Ni$_4$GeS$_4$Se (R3m, rhombohedral) | GGA-PBEsol | electronic density of states near the Fermi level (within about 0.2 eV): 0.606 states/eV per atom
La$_6$Co$_2$Ni intermetallic (P-31m, trigonal) | r²SCAN | electronic density of states near the Fermi level (within about 0.2 eV): 0.904 states/eV per atom | G$_{Hill}$: 7.17 GPa | Hill-averaged Young's modulus: 19.29 GPa | C11: 41.39 GPa | C12: 19.18 GPa | C13: 11.00 GPa
PdAuSn$_6$ intermetallic (R-3, rhombohedral) | HSE06 | electronic density of states near the Fermi level (within about 0.2 eV): 0.363 states/eV per atom
La2Pd (R-3m) | vdW-DF-C09 | electronic density of states near the Fermi level (within about 0.2 eV): 1.239 states/eV per atom | mean Fermi velocity ⟨v$_F$⟩: 3.652 10⁵ m/s
K2TaCl6 (Fm-3m), -0.5% biaxial strain in the (110) plane | GGA-PBEsol | electronic density of states near the Fermi level (within about 0.2 eV): 0.877 states/eV per atom | energy relative to the unstrained structure: 0.377 meV per atom | direction-averaged in-plane stress σ$_{ip}$ (positive for tension): -0.173 GPa
WHfTe$_4$ (tungsten hafnium telluride) (Cm, monoclinic) | rVV10 | electronic density of states near the Fermi level (within about 0.2 eV): 0.692 states/eV per atom
Zr$_2$MnZn intermetallic (P4/mmm, tetragonal), at 5 GPa | r²SCAN+rVV10 | electronic density of states near the Fermi level (within about 0.2 eV): 0.712 states/eV per atom | mean Fermi velocity ⟨v$_F$⟩: 3.532 10⁵ m/s
IrCu4Ag (P3m1), +1% uniaxial strain along [11-20] | GGA-PBEsol (remark: doubtful: the average over energy may be far from the value at the Fermi level itself, and can even change the other way) | electronic density of states near the Fermi level (within about 0.2 eV): 0.531 states/eV per atom
Au$_2$In$_3$Sb$_2$ (gold indium antimonide) (Fmm2, orthorhombic), at 6 GPa | N12 | electronic density of states near the Fermi level (within about 0.2 eV): 0.393 states/eV per atom
TiPd$_2$Au$_4$ intermetallic (C2/m, monoclinic) | BEEF-vdW | electronic density of states near the Fermi level (within about 0.2 eV): 0.540 states/eV per atom
PbSiSb2 (P3m1) | LDA | electronic density of states near the Fermi level (within about 0.2 eV): 0.274 states/eV per atom | mean Fermi velocity ⟨v$_F$⟩: 6.955 10⁵ m/s
IrCuN$_4$ (iridium copper nitride) (Cmmm, orthorhombic) | GGA-PBEsol | electronic density of states near the Fermi level (within about 0.2 eV): 0.660 states/eV per atom
Sc$_4$RuIr intermetallic (I422, tetragonal), at 4 GPa | r²SCAN+SOC | electronic density of states near the Fermi level (within about 0.2 eV): 0.882 states/eV per atom
TaTiSi3C5 (Cm) | SG4 | electronic density of states near the Fermi level (within about 0.2 eV): 0.184 states/eV per atom
FeMn$_2$TiO$_6$ (iron manganese titanium oxide) (R3, rhombohedral) | LDA | electronic density of states near the Fermi level (within about 0.2 eV): 0.535 states/eV per atom | spin polarization ratio near the Fermi energy: -78.60 % | largest local magnetic moment (spin contribution): 3.851 μ_B
FeZn intermetallic (P4/mmm, tetragonal) | vdW-DF-cx+SOC | electronic density of states near the Fermi level (within about 0.2 eV): 0.502 states/eV per atom | largest local magnetic moment (spin contribution): 2.329 μ_B | magnitude of the largest atomic orbital magnetic moment: 0.058 μ_B
Pd$_2$CuGe (palladium copper germanide) (Fm-3m, cubic) | BEEF-vdW | electronic density of states near the Fermi level (within about 0.2 eV): 0.514 states/eV per atom | mean Fermi velocity ⟨v$_F$⟩: 6.579 10⁵ m/s | G$_{Hill}$: 17.86 GPa | Hill-averaged Young's modulus: 51.24 GPa | C11: 133.0 GPa | C12: 130.3 GPa
InGa2B2Bi5 (R3m) | SCAN | electronic density of states near the Fermi level (within about 0.2 eV): 0.180 states/eV per atom
Ru$_2$FeAl intermetallic (Fm-3m, cubic) | r²SCAN (remark: not the ground state) | electronic density of states near the Fermi level (within about 0.2 eV): 0.693 states/eV per atom | mean Fermi velocity ⟨v$_F$⟩: 3.540 10⁵ m/s | spin polarization ratio near the Fermi energy: 61.47 % | G$_{Hill}$: 131.5 GPa | Hill-averaged Young's modulus: 332.0 GPa | C11: 360.7 GPa
rock-salt NpS | TASK | electronic density of states near the Fermi level (within about 0.2 eV): 1.813 states/eV per atom | mean Fermi velocity ⟨v$_F$⟩: 1.495 10⁵ m/s | spin polarization ratio near the Fermi energy: 83.93 % | largest local magnetic moment (spin contribution): 4.155 μ_B [lab value: ordered moment 0.9 μB (for Np, 4.2 K)]
HfV6Mn2 (C2/m) | r²SCAN+rVV10 | electronic density of states near the Fermi level (within about 0.2 eV): 0.974 states/eV per atom
SiAl$_2$C (R-3m, rhombohedral) | r²SCAN | electronic density of states near the Fermi level (within about 0.2 eV): 0.168 states/eV per atom | mean Fermi velocity ⟨v$_F$⟩: 11.39 10⁵ m/s
B19 TiPd (Pmma), -0.5% uniaxial strain along [001] | GGA-PBEsol | electronic density of states near the Fermi level (within about 0.2 eV): 1.193 states/eV per atom | mean Fermi velocity ⟨v$_F$⟩: 2.959 10⁵ m/s | energy relative to the unstrained structure: 0.279 meV per atom | uniaxial stress (+ tensile, − compressive): -0.921 GPa
TaNb$_3$Ni$_2$Si$_4$ (tantalum niobium nickel silicide) (Cm, monoclinic) | GAM | electronic density of states near the Fermi level (within about 0.2 eV): 0.258 states/eV per atom
WMoIrCu intermetallic (Pmm2, orthorhombic), -1% strain applied along the [010] axis | r²SCAN | electronic density of states near the Fermi level (within about 0.2 eV): 0.634 states/eV per atom | mean Fermi velocity ⟨v$_F$⟩: 4.308 10⁵ m/s | energy relative to the unstrained structure: 1.893 meV per atom | uniaxial stress (+ tensile, − compressive): -4.406 GPa
Ti$_3$PtB$_4$ (titanium platinum boride) (Pmmm, orthorhombic), constrained to the V$_3$PtB$_4$ lattice | r²SCAN | electronic density of states near the Fermi level (within about 0.2 eV): 0.337 states/eV per atom
Y$_2$Co$_5$P$_2$ (yttrium cobalt phosphide) (P4/mmm, tetragonal) | r²SCAN | electronic density of states near the Fermi level (within about 0.2 eV): 0.409 states/eV per atom | spin polarization ratio near the Fermi energy: 13.70 % | largest local magnetic moment (spin contribution): 1.394 μ_B
TiIn$_7$ intermetallic (Fm-3m, cubic) | HSEsol | electronic density of states near the Fermi level (within about 0.2 eV): 0.589 states/eV per atom
Sr4CuAg3Zn2 (Cm), +2% biaxial strain in the (001) plane, other dimensions held | r²SCAN+D3(BJ) | electronic density of states near the Fermi level (within about 0.2 eV): 0.482 states/eV per atom
UGe$_2$ (uranium germanide) (Cmmm, orthorhombic), (100) biaxial strain, ε = +4.5% | LDA | electronic density of states near the Fermi level (within about 0.2 eV): 1.931 states/eV per atom | spin polarization ratio near the Fermi energy: 62.96 % | largest local magnetic moment (spin contribution): 1.451 μ_B | energy relative to the unstrained structure: 35.20 meV per atom | direction-averaged in-plane stress σ$_{ip}$ (positive for tension): 6.036 GPa [lab value: unstrained UGe2 (orthorhombic, Cmmm): ordered moment 1.48 μB (for U)]
ErTi$_2$Ga$_4$ intermetallic (I4/mmm, tetragonal) | MS-B86bl (remark: doubtful) | electronic density of states near the Fermi level (within about 0.2 eV): 1.142 states/eV per atom | spin polarization ratio near the Fermi energy: -36.57 %
LaY4 (I4/m) | r²SCAN | electronic density of states near the Fermi level (within about 0.2 eV): 1.627 states/eV per atom | G$_{Hill}$: 16.78 GPa | Hill-averaged Young's modulus: 43.47 GPa | total-energy difference E − E_R-3m: 9.75 meV per atom | Poisson's ratio from the Hill-averaged bulk and shear moduli: 0.295 | isotropic aggregate V$_P$: 3.465 km/s